Ag2 Ca1 O4 in I4₁/a, No. 88; N12; mean atomic volume: 12.6 Å^3/atom
ordered Cs₁.₅Rb₀.₅NaAs in P3m1, No. 156; GGA-PBEsol; mean atomic volume: 37.9 Å^3/atom
Ga4AlN5 in I-4m2; GGA-PBEsol; mean atomic volume: 11.2 Å^3/atom
Pb1 Se1 Sn1 Te1 in P2₁/m, No. 11; r²SCAN; mean atomic volume: 30.9 Å^3/atom
I6 Na2 Te1 in P-31m, No. 162; r2SCAN+D3(BJ); mean atomic volume: 39.4 Å^3/atom
ordered MgSi₁.₅Ge₀.₅O₅ in P-1, No. 2; MACE-MPA-0 (machine-learned potential); mean atomic volume: 10.3 Å^3/atom
Na2MgSnSe4 in I-4; AM05; mean atomic volume: 30.0 Å^3/atom
ordered Mg₀.₇₅Cd₀.₂₅O in Cmmm, No. 65; r²SCAN; mean atomic volume: 10.3 Å^3/atom
In5 Sn1 in Cmmm, No. 65; BEEF-vdW; mean atomic volume: 28.8 Å^3/atom
Ca2 F6 Mg1 in P-31m, No. 162, -3% axial strain in the [0001] direction; DFT-LDA; mean atomic volume: 12.5 Å^3/atom
NaAlO2 in I-42d; HSE; mean atomic volume: 12.2 Å^3/atom
Ca1 H2 in P4₂/mnm, No. 136; DFT-LDA; mean atomic volume: 14.6 Å^3/atom; vs measured: Ca1 H2 (Pnma): volume = 12.23 Å³/atom (293 K, diffraction)
CuCd2AlS4 in I-4; rev-vdW-DF2; mean atomic volume: 22.1 Å^3/atom
TlInS in P3m1; GGA-PBEsol; mean atomic volume: 26.2 Å^3/atom
Cs2 F5 Zn1 in P4/mmm, No. 123; GGA-PBEsol; mean atomic volume: 21.0 Å^3/atom
Ca2 Cd1 O6 W1 in R3, No. 146; B1WC; mean atomic volume: 12.9 Å^3/atom
Cs1 Nb1 Se4 Tl2 in I-42m, No. 121; TPSS; mean atomic volume: 35.3 Å^3/atom
Mo1 N1 V2 in P4/nmm, No. 129; SevenNet-l3i5 (machine-learned potential); mean atomic volume: 12.0 Å^3/atom
In2 Pd1 in I4/mcm, No. 140, (100) plane strained biaxially by -0.8%; MACE-MPA-0 (machine-learned potential); mean atomic volume: 21.0 Å^3/atom
Al3 Cu1 Pt2 in P-3m1, No. 164; rSCAN; mean atomic volume: 14.0 Å^3/atom
Ir1 P1 Sb1 in P2₁/c, No. 14, (001) plane strained biaxially by -3%; r2SCAN+SOC; mean atomic volume: 17.9 Å^3/atom
ordered Lu₂Si₀.₅Ge₁.₅O₇ in R-3m, No. 166; GGA-PBEsol; mean atomic volume: 10.5 Å^3/atom
Be4 Hg1 S5 in I-4m2, No. 119; PET-OMAD-S+D3(BJ) (machine-learned potential); mean atomic volume: 15.5 Å^3/atom
F1 Sc1 Se1 in C2/m, No. 12; vdW-DF; mean atomic volume: 19.3 Å^3/atom
C2 Sn1 V3 in P6₃/mmc, No. 194; MS0; mean atomic volume: 11.7 Å^3/atom
ordered Ba₀.₅Sr₀.₅Te in P4/mmm, No. 123, +1% axial strain in the [001] direction; PET-OMat-S (machine-learned potential); mean atomic volume: 41.8 Å^3/atom
ScZr2MgN in P4/mmm, +2.4% biaxial strain in the (001) plane; rSCAN; mean atomic volume: 18.9 Å^3/atom
FeRh3Al2 in P4/mmm, -3% uniaxial strain along [100]; GGA-PBEsol; mean atomic volume: 12.9 Å^3/atom
CsCuC2 in P42/mmc, -0.75% uniaxial strain along [110]; GGA-PBEsol; mean atomic volume: 27.2 Å^3/atom
Br6 Ir1 Li1 Rb2 in P-3m1, No. 164, (11-20) plane strained biaxially by -2.4%; r²SCAN; mean atomic volume: 29.4 Å^3/atom
TiTaSb in I4/mmm; SevenNet-0 (machine-learned potential); mean atomic volume: 19.7 Å^3/atom
Al1 Ge1 La1 in P6₃/mmc, No. 194; vdW-DF-cx; mean atomic volume: 23.3 Å^3/atom; vs measured: Al1 Ge1 La1 (I41md): volume = 23.23 Å³/atom (diffraction)